crystal	symmetry	case	observed	theory	remark	result
Cd6Te3SSe2	Cm	-	-	r2SCAN meta-GGA	-	me* 0.10 m_0
(100) γ''-Ni3Nb surface	I4/mmm, No. 139	7.2 Å film	-	vdW-DF-C09	doubtful: it includes the strain energy of another functional's geometry	γ_surf 3.3 J/m²
NiMnAs2O6	R3m, No. 160	-	-	DFT (PBEsol)	-	Debye temperature from elastic constants 452.7 K
(11-20) YNaF4 surface	R-3m, No. 166	7.9 Å film	-	PBE0@PBE	-	ionization potential 9.9 eV
2H-WSSe	-	2D slab, 3 layers	-	DFT-LDA	-	cleaving energy 0.3 J/m²
Sn2HfS5Se	Cm, No. 8	-	-	PBE+D3(BJ)	-	mh* (harmonic average over directions) 0.476 m_0
hexagonal CdTe	-	neutral Te vacancy (V(Te)), 36-atom cell	CdTe (P63mc): band gap = 1.47 eV (film, UV-Vis absorption)	HSE06@PBE	-	calculated largest energy gap near the Fermi level 1.789 eV; calculated HOMO-LUMO gap 1.789 eV
Li4GeS3O	Cmc2_1, No. 36	-	-	vdW-DF	-	mh* (harmonic average over directions) 0.914 m_0